Calculated properties

compound, symmetry, system, experimental value, functional, remark, result
orthorhombic Ta₃NbSi₄, Pmmm, at 5 GPa, -, revTPSS, -, N(E) within ~0.2 eV of EF 0.398 states/eV per atom
Au3In4Sn2, P-3m1, +1.5% uniaxial strain along [0001], -, PBEsol, -, average volume per atom 23.8 Å3/atom
CsCl-type FeTi, -, +3.6% biaxial strain in the (001) plane, unstrained FeTi (Pm-3m): volume 13.18 Å³/atom (diffraction), EAM (force field), -, average volume per atom 14.5 Å3/atom
rhombohedral scandium aluminate, R3c, -, -, PBEsol, doubtful, average electron effective mass 3.84 m_e
molybdenum disulphide, -, 2D sheet, -, RPBE, -, average in-plane Young's modulus of the sheet 119.1 N/m
FeTe, -, sheet, -, PBE, -, net magnetization 0.97 μ_B/atom
monoclinic Ti₃ZrO₈, Cm, -, -, HSEsol, -, "calculated direct gap Eg,dir 4.494 eV"
rhombohedral AlIn₃O₆, R3, -, -, HSE06@PBE, -, calculated band gap 3.06 eV
LaSi2TaO8, I-4m2, -, -, PBEsol, -, unit-cell edge length a 6.866 Å; c lattice constant 5.977 Å; mass density 5.940 g/cm3; mean NN distance 1.743 Å; min. Ta–1NN distance 2.142 Å; longest Ta bond length in the first coordination shell 2.152 Å
monoclinic Bi₄PO₄Cl, C2/m, -, -, PBE+D3, -, average volume per atom 19.4 Å3/atom
HfSiC2, P3m1, +2% uniaxial strain along [0001], -, MACE-MPA-0 (machine-learned potential), doubtful: it relaxed to a cell whose proportions differ from the given one's by over 8%, elastic strain energy 1.325 meV atom⁻¹; longitudinal stress in uniaxial tension (+) or compression (−) 1.414 GPa
tetragonal BiCdBaF, P4/nmm, -2% uniaxial strain along [001], -, r2SCAN, -, elastic strain energy 0.981 meV atom⁻¹; longitudinal stress in uniaxial tension (+) or compression (−) -0.577 GPa
rock-salt cadmium sulphide, -, -, -, LDA, -, E − EWZ 73.32 meV atom⁻¹
monoclinic GeSi₂N₄, Cc, -1.6% uniaxial strain along [010], -, GFN1-xTB (tight binding), -, average volume per atom 10.8 Å3/atom
hexagonal Be₃Na₂S₄, P6̄m2, "+2.4% biaxial strain in the (0001) plane, other dimensions held", -, PBEsol, -, "calculated direct gap Eg,dir 2.443 eV"
Pb2ZrTiO6, Pmm2, -, -, MACE-MPA-0 (machine-learned potential), without LO-TO splitting, top zone-centre optical mode 739 cm-1